At the SG4 level, NaLi2AgI4 (I-42m, tetragonal) shows a harmonic mean of the directional hole effective masses of 1.024 m_e.
At the r²SCAN level, HgPbTe2 (P4/mmm) shows a GH of 15.75 GPa, a Young's modulus E in the Hill approximation of 42.11 GPa, a mixing energy relative to PbTe and HgTe in the Fm-3m structure of 49.30 meV/atom, a νH of 0.337, a longitudinal acoustic velocity (polycrystalline average) of 2.718 km/s and a transverse sound velocity vt of the polycrystalline aggregate of 1.349 km/s.
According to HSE, Zr4CoNi(100) surface (I422, tetragonal) (12.7 Å thin film) has an electron work function of 2.82 eV.
At the BEEF-vdW level, ScHfIrCo (F-43m, cubic) shows a density of electronic states g(E) within roughly 0.2 eV on either side of the Fermi level of 0.462 states/eV per atom, a ⟨vF⟩ of 4.035 10⁵ m/s, a spin polarisation near the Fermi level of 43.98 % and a largest local spin magnetic moment μ_spin of 1.143 Bohr magnetons.
At the HSE level, neutral antisite platinum on the copper sublattice (PtCu) (site 2 of 3) in Pt6AuCu5 (Immm, orthorhombic) (36-atom simulation cell, with respect to the elemental phases) (remark: doubtful: it includes the strain energy of another functional's geometry) shows an E_f of 0.21 eV.
At the LAK level, Be substituting for Sn in Ta3Sn (Pm-3n) (25% Be) (remark: doubtful: the average over energy may be far from the value at the Fermi level itself, and can even change the other way) shows a density of electronic states g(E) within roughly 0.4 eV on either side of the Fermi level of 0.921 states/eV per atom.
At the GGA-PBEsol level, HfAlC2(110) surface (P4/mmm, tetragonal) (9.0 Å thin film) shows an electron work function of 4.32 eV.
At the HSEsol level, a two-dimensional structure of Po2Bi2S (R-3m, rhombohedral) (2L) shows a theoretical VBM–CBM gap of 0.68 eV.
According to GGA-PBEsol, Ir7Rh2(11-20) surface (P-31m, trigonal) (9.4 Å thin film) has a surface formation energy of 3.12 J m⁻².
At the GGA-PBEsol level, the (110) surface of Sc5ZrIn4 (P4/mmm) (7.0 Å film) shows an electron work function of 3.85 eV.
According to HSE, Mg4Sc5Rh(101) surface (P4/mmm, tetragonal) (9.6 Å thin film) (remark: doubtful: it includes the strain energy of another functional's geometry) has a surface formation energy of 1.27 J m⁻².
At the HISS+SOC level, RbC(010) surface (Pnma, orthorhombic) (7.0 Å thin film) shows an electron affinity of 0.73 eV.
At the GGA-PBEsol level, a (10-10) film of CsBr (about 13 Å thick) shows an electron affinity of 0.87 eV.
At the r²SCAN level, Ta5W2(0001) surface (R-3m, rhombohedral) (13.0 Å thin film) shows an electron work function of 3.74 eV.
At the HISS level, chalcopyrite magnesium silicon phosphide (I-42d, tetragonal) shows a theoretical largest spacing between adjacent energy levels near the Fermi level of 2.301 eV and a theoretical E_LUMO − E_HOMO of 2.301 eV. In the lab, MgSiP2 (I-42d) shows a band gap of 2.34 eV (chalcopyrite, UV-vis-NIR transmittance).
At the HSEsol level, V2Ti2O7(010) surface (P-1, triclinic) (5.0 Å thin film) shows a largest local spin magnetic moment μ_spin of 1.859 Bohr magnetons.
At the r²SCAN+rVV10 level, a neutral scandium vacancy defect (VSc) (site 2 of 3) in Sc5Ru4Ga (P4/mmm, tetragonal) (40-atom host supercell) shows a density of electronic states g(E) within roughly 0.4 eV on either side of the Fermi level of 0.697 states/eV per atom.
At the HSE06+D3(BJ) level, Au2Cl3F (C2) shows a V/N of 22.4 Å³ per atom.
According to GGA-PBEsol, iridium-site platinum (PtIr) in CuIrS2 (P21/m, monoclinic) (1/8 substitution) has a theoretical largest spacing between adjacent energy levels near the Fermi level of 0.543 eV and a theoretical E_LUMO − E_HOMO of 0.000 eV.
At the r²SCAN level, Fe5Ga (Cmmm, orthorhombic) shows a lattice parameter along the a axis of 3.984 Å, a length of lattice vector b of 11.92 Å, a lattice parameter c of 3.054 Å, a theoretical density of 7.990 g cm⁻³, an average distance from each atom to its closest neighbor of 2.488 Å and a separation of the closest pair of atoms of 2.477 Å.
At the GGA-PBEsol level, a neutral hydrogen interstitial (H_i) in Ir2RhGa4 (I4/mmm, tetragonal) (28-atom host supercell) shows a density of electronic states g(E) within roughly 0.4 eV on either side of the Fermi level of 0.425 states/eV per atom.
At the GGA-PBEsol level, the (110) surface of ZrTaIr2 (P4/mmm) (10.5 Å film) shows a density of electronic states g(E) within roughly 0.2 eV on either side of the Fermi level of 1.086 states/eV per atom.
According to r²SCAN, ScSnTe(100) surface (P4/nmm, tetragonal) (10.1 Å thin film) has an electron work function of 4.50 eV.
According to GGA-PBEsol, Fe5Pt3Pd2 (P4/mmm, tetragonal) has a lattice parameter along the a axis of 2.680 Å, a lattice parameter c of 18.56 Å, a theoretical density of 13.42 g cm⁻³, an average distance from each atom to its closest neighbor of 2.651 Å and a separation of the closest pair of atoms of 2.650 Å.